Calculated properties

Crystal; Space group; System; Functional; V/N [A^3/atom]; measured
Au₂GaSnSr; I4̄m2; -; PBEsol; 23; -
NbMoSi4; C2/m; at 1.5 GPa; HSE06; 14; -
rutile NbO₂; -; -; TM; 12; NbO2 (I41/a): volume = 11.72 Å³/atom (diffraction)
TaPd; P4/nmm; +1.5% biaxial strain in the (001) plane; r²SCAN+rVV10; 17; -
ordered Si₀.₅Ge₀.₅; P3m1; at 6 gigapascals; HSE06; 20; -
F₆GeNi; R3̄; -; HISS; 12; -
zinc blende BeS; -; -; mBEEF; 14; -
CdMgSb₄Si₂; I4̄; -; PET-OMAD-S (machine-learned potential); 30; -
C₃Si₂; I4̄m2; -; TM; 9; -
Ca₆Ge₂O; Fm3̄m; -; SevenNet-l3i5 (machine-learned potential); 25; -
AgCd₂Ga; R3m; -; r²SCAN; 19; -
MoRu₄Y₃; P4/mmm; -; TM; 18; -
CdSe₃Sn₂; P3̄m1; -; r²SCAN; 26; -
HgKLiS₂; I4̄m2; -; LDA; 21; -
NaNbO₂; P6₃/mmc; -; PET-MAD-S 1.6 (machine-learned potential); 11; volume = 11.01 Å³/atom (diffraction)
ordered Mg₀.₇₅Cd₀.₂₅Te; P4̄3m; -; OFR2; 33; -
CoNi; Pm3̄m; -; PET-OMat-S (machine-learned potential); 11; -
ordered MgSe₀.₂Te₀.₈; I4̄m2; -3% isotropic strain within the (001) plane; r²SCAN; 31; -
AsCu₃Se₂Te₂; C2; +2% [001] uniaxial strain; r²SCAN; 24; -
BaSi₂SnZn; I4̄m2; -; PET-MAD-S 1.6 (machine-learned potential); 23; -
Cd₂Mg₂S₃Se; P1; -; SCAN+rVV10; 24; -
Al₄AuCa₂Pt₅; Cmmm; -; HSE12; 18; -
Zr2Sn; I4/mcm; -; r²SCAN+SOC; 23; -
AlBeInTe₄; I4̄; -; PBEsol; 30; -